Formula, Space group, Case, measured, Functional, Remark, Result
SeTeW, #164, "neutral V_{Se}, 24-atom cell", -, rev-vdW-DF2, -, average outward displacement of the defect's nearest neighbors -0.114 Å; maximum change in position of a host atom 0.136 Å
brookite (O2Ti), -, -, volume = 10.72 Å³/atom (diffraction), PET-OMat-S (machine-learned potential), -, atomic volume 11.0 Å³/atom
(11-20)-oriented GeSeSn2Te2 surface, #156, 6.4 Å film, -, HSE06@PBE, -, IP 4.65 eV
(0001)-oriented corundum-type In2O3 surface, #167, 12.1 Å film, In2O3 (Ia-3): ionisation energy = 8.15 eV, revPBE+D3(BJ), -, IP 6.25 eV
(100)-oriented ordered Si1.5Ge0.5C surface, #5, 9.9 Å film, -, HSE06@PBE, -, computed E_g 1.07 eV
graphite (C), #194, "neutral V_{C} (site 1 of 2), 48-atom cell", -, SCC-DFTB+LJ (tight binding), "doubtful: the moment doesn't fit the electron count, so bands are partly filled on this k-mesh", net spin magnetisation per cell 2.121 Bohr magnetons; maximum atom-resolved spin moment 0.517 Bohr magnetons
TaWTe4, Cm, "sheet, 2 layers", -, r2SCAN, -, vacuum work function 4.99 eV
cubic Na2O4W, -, -, -, vdW-DF-C09, -, computed max. energy gap near E_F 5.064 eV; computed electronic gap between occupied and empty levels 5.064 eV
ordered Sc0.25In0.75N, #6, "C_{N} (site 3 of 4), 25% C", -, PBEsol, -, computed max. energy gap near E_F 0.337 eV; computed electronic gap between occupied and empty levels 0.000 eV
(100)-oriented Co2NiSi6 surface, #139, 7.6 Å film, -, PBE, -, electronic DOS in a window of about ±0.2 eV centered on the Fermi energy 0.536 states/eV per atom
Sc5InN6, C2/m, "(010) surface, 9.7 Å film", -, PET-OMat-S (machine-learned potential), -, γ_surf 2.53 J m-2
Ge2NbSi2W, #8, -, -, PET-OMAD-S (machine-learned potential), -, formation enthalpy -0.34 eV atom⁻¹
CoTe2, #58, "Zn_{Co}, 1 in 8", -, PBEsol, -, ΔE_sub 0.72 eV
(11-20)-oriented CuNi2 surface, #164, 5.0 Å film, -, PBE, doubtful, electronic DOS in a window of about ±0.2 eV centered on the Fermi energy 1.696 states/eV per atom
B3Ru2, #194, "neutral H_{i}, 40-atom cell, Ru-rich", -, r2SCAN+rVV10, doubtful: it includes the strain energy of another functional's geometry, E_form 1.24 eV
Hg2STe, R3m, "Bi substituting for Te, 1 in 7", -, LAK, -, electronic DOS in a window of about ±0.4 eV centered on the Fermi energy 0.162 states/eV per atom
(11-20)-oriented AlFHfN2 surface, #187, 10.0 Å film, -, PBE0@PBE, -, CBM depth below vacuum 3.07 eV
(11-20)-oriented CGeSi2 surface, #160, 10.0 Å film, -, vdW-DF-cx, doubtful: it includes the strain energy of another functional's geometry, γ_surf 0.61 J m-2
ordered Ge0.9Sn0.05Si0.05, #8, -, -, r2SCAN+D3(BJ), doubtful: it includes the strain energy of another functional's geometry, formation enthalpy 0.03 eV atom⁻¹
GaInNSb, #156, -, -, LDA, doubtful: it includes the strain energy of another functional's geometry, formation enthalpy 0.03 eV atom⁻¹
C3Hf2Ta, #71, -, -, r2SCAN, doubtful: it includes the strain energy of another functional's geometry, formation enthalpy -1.07 eV atom⁻¹
C3Ge2Si5, #160, -, -, SevenNet-0 (machine-learned potential), -, G_H 33.91 GPa; Hill Young's modulus E_H 92.16 GPa; elastic stiffness constant C11 155.2 GPa; elastic stiffness constant C12 57.80 GPa; elastic stiffness constant C13 102.5 GPa; elastic stiffness constant C33 165.5 GPa
CsI, -, "(110)-cut slab, about 11 Å thick", -, AM05, -, computed direct band gap 3.891 eV
(110)-oriented InN3ScY surface, #107, 9.4 Å film, -, PBEsol, -, mean nearest-neighbour distance 2.233 Å; film thickness t from the outermost nuclear positions 7.144 Å; shortest interatomic contact 2.140 Å